First-principles data

- HfZrNbN3 (P3m1): DFT-PBE density 9.736 g/cm³, mean distance to the nearest neighbour 2.240 Å, lattice constant a 3.199 Å, lattice constant c 7.786 Å, mean distance from the Nb site to its 6 nearest neighbours 2.242 Å
- Al3P2N, sheet: RPBE electron affinity 2.9 eV
- YPt2InP (P4/nmm), at 15 GPa: DFT-PBEsol lattice constant a 4.211 Å, lattice constant c 9.851 Å, density 11.88 g/cm³, mean distance to the nearest neighbour 2.557 Å, shortest distance from Pt to its first shell of neighbours 2.292 Å, longest distance from Pt to its first shell of neighbours 2.588 Å
- HfZrGe2O8 (I-4), (100) plane strained biaxially by +3%, remaining dimensions unchanged: DFT-PBE mean distance to the nearest neighbour 1.874 Å, shortest distance from O to its first shell of neighbours 1.817 Å, longest distance from O to its first shell of neighbours 1.820 Å
- GeBiSbTe4 (R3m): rev-vdW-DF2 (remark: doubtful: the gap is so narrow that the bands may be crossed or inverted) calculated band gap 0.0 eV; vs experiment: GeBiSbTe4 (trigonal, R-3m): band gap 0.2 eV
- rutile SnO2 (P42/mnm): PBEsol+D3(BJ) volume 12 Å³/atom; vs experiment: volume 11.91 Å³/atom (diffraction)
- WMoSe4, ultrathin sheet, +2% in-plane biaxial strain: WC ionization energy 5.3 eV
- LiInBr2I2 (P2/m), +2% biaxial strain parallel to (100): PET-OMAD-S+D3(BJ) (machine-learned potential) energy relative to the unstrained cell 3.393 meV/atom, mean in-plane stress, positive in tension 0.925 GPa
- WMoO6 (P21/m): SevenNet-0 (machine-learned potential) volume 15 Å³/atom
- Ta2GeC (P3m1): DFT (LDA) formation energy 0.2 eV/atom
- InSbSTe2 (R3m): PET-OMat-S+D3(BJ) (machine-learned potential) (remark: doubtful: the cell is unstable against strain in DFT) elastic constant C44 8.98 GPa, Poisson's ratio (Hill average) 0.391
- WS2 (P63/mmc): SevenNet-l3i5+D3(BJ) (machine-learned potential) elastic constant C44 10.47 GPa, Poisson's ratio (Hill average) 0.284
- InGa3O6 (R3), ε = +2.4% along [0001], all other strain components zero: GFN1-xTB (tight binding) lowest optical phonon at the zone centre (negative if imaginary) 72.93 cm⁻¹
- TiVGe (Pnma): DFT-PBE net magnetic moment 0.0 μB/atom
- wurtzite CdSe (P63mc), (0001) plane strained biaxially by +1.6%, remaining dimensions unchanged: DFT-PBEsol lowest optical phonon at the zone centre (negative if imaginary) 36.08 cm⁻¹
- Ag2InScO4 (P-3m1), +1% biaxial strain parallel to (0001): HSEsol calculated band gap 2.1 eV
- Y3C2Br (P-3m1): HSE06@PBE calculated smallest direct gap 0.853 eV
- hcp Zn, under uniaxial strain of +2% in the [0001] direction: DFT-PBEsol (remark: doubtful) mean Fermi velocity 14.52 10⁵ m/s, energy relative to the unstrained cell 2.777 meV/atom
- NbWS4 (P-6m2): GFN1-xTB (tight binding) lowest optical phonon at the zone centre (negative if imaginary) 14.79 cm⁻¹
- CeNO4 (Cmcm), -1.5% uniaxial strain along [100]: DFT-PBE volume 17 Å³/atom
- Cu2Ag4GaSi (R-3m): DFT-PBEsol calculated band gap 0.0 eV
- In3GaN4 (P-43m): HSEsol calculated band gap 0.8 eV
- NaBiS2 (R-3m): PW91 volume 24 Å³/atom
- Zn3Sb2 (Pn-3m): PW91 (remark: doubtful) density of states within about 0.2 eV of the Fermi level 0.209 states/eV per atom